## cerium monotelluride (space group Fm-3m)
PW91 results
net moment: 0.57 μB/atom

## K2S2O4ClF (space group Pm), -2% uniaxial strain along [100]
SevenNet-l3i5 (machine-learned potential) results
volume: 21.5 Å³/atom

## fcc copper
revPBE results
volume: 12.3 Å³/atom
lab value: volume 11.81 Å³/atom (diffraction)

## ZnAl2SnO6 (space group P-3m1), (0001) biaxial strain, ε = +1%
PBE+D3(BJ) results
volume: 11.3 Å³/atom

## Hf4ZrN5 (space group R-3m), at p = 15 GPa
DFT-r2SCAN results
density of states within about 0.2 eV of the Fermi level: 0.301 states/eV per atom

## Cu3Bi (space group Fm-3m)
DFT-r2SCAN results
energy of formation: 0.36 eV/atom

## AuBiO2 (space group P4mm)
MACE-MPA-0 (machine-learned potential) results
remark: doubtful: it relaxed to a cell whose proportions differ from the given one's by over 8%
energy of formation: -0.49 eV/atom

## Mg2CdZnS4 (space group P3m1)
DFT-PBEsol results
hole mass (harmonic mean over directions): 0.568 m_e
shear modulus (Hill average): 19.89 GPa
Young's modulus (Hill average): 53.97 GPa
elastic constant C11: 90.46 GPa
elastic constant C12: 51.41 GPa

## hafnium titanate (space group Pmc21), +1.5% biaxial strain parallel to (100), zero out-of-plane strain
DFT-PBEsol results
static permittivity: 20.3
lab value: unstrained HfTiO4 (alloy, Pbcn): static permittivity 33 (293 K, dielectric measurement at 1 kHz)

## germanium disulphide-II
GW (G0W0 from PBE) results
theoretical smallest direct gap: 3.716 eV

## Ti2CoCu (space group P4/mmm)
PET-OMat-S (machine-learned potential) results
lowest optical phonon at the zone centre (negative if imaginary): 103.3 cm⁻¹

## MnFePt2 (space group Pmmm)
PET-OMat-S (machine-learned potential) results
energy of formation: -0.27 eV/atom

## CdHgTe2 (space group Pmn21)
MACE-MPA-0+D3(BJ) (machine-learned potential) results
volume: 35.2 Å³/atom

## BaCuP (space group P63/mmc)
DFT (LDA) results
lattice constant a: 4.090 Å
lattice constant c: 9.152 Å
density: 5.809 g/cm³
mean distance to the nearest neighbour: 2.670 Å
shortest distance from Ba to its first shell of neighbours: 3.288 Å
longest distance from Ba to its first shell of neighbours: 3.288 Å
lab value: a = 4.239 Å (X-ray diffraction)

## Sc2AlN3 (space group C2/m), C2/m order with 44% unlike pairs
DFT-PBEsol results
volume: 10.2 Å³/atom

## Pb2SeTe (space group R-3m), (0001) biaxial strain, ε = +0.5%
PBEsol0 results
theoretical smallest direct gap: 1.540 eV
lab value: unstrained PbSe0.5Te0.5 (alloy, Fm-3m): band gap 0.3 eV (300 K, optical gap)

## Ga3AsSb2 (space group Imm2), [100] axis strained uniaxially by -2.4%
PBE+D3 results
volume: 27.1 Å³/atom

## zinc-blende gallium monophosphide
DFT-PBEsol results
bulk modulus: 85 GPa
lab value: bulk modulus 88 GPa (zincblende)

## rutile titanium(IV) oxide, [001] axis strained uniaxially by +1%
revPBE results
theoretical band gap: 1.86 eV
lab value: unstrained TiO2 (rutile, P42/mnm): band gap 3.05 eV (298 K)

## WMoS2Se2 (space group Cm), +1% biaxial strain parallel to (100), zero out-of-plane strain
PBE+rVV10L results
theoretical band gap: 0.61 eV
lab value: WMoS2Se2 (alloy, P63/mmc): optical gap 1.74 eV (nanostructure, UV-Vis absorbance)

## WMoO4 (space group Cmmm), [010] axis strained uniaxially by -0.75%
RPBE results
remark: doubtful: it includes the strain energy of another functional's geometry
energy relative to the unstrained cell: 3.431 meV/atom

## SnZnO2 (space group P4mm)
rev-vdW-DF2 results
lattice constant a: 3.925 Å
lattice constant c: 13.35 Å
density: 5.233 g/cm³
mean distance to the nearest neighbour: 2.118 Å

## ferruccite (sodium borofluoride)
PBE0@PBE results
theoretical smallest direct gap: 11.01 eV

## Fe3Co2Ni (space group P4/mmm), -2.4% biaxial strain in the (001) plane
DFT-r2SCAN results
density of states within about 0.2 eV of the Fermi level: 0.826 states/eV per atom
spin polarisation near the Fermi level: -66.18 %
largest spin moment on one atom: 3.017 μB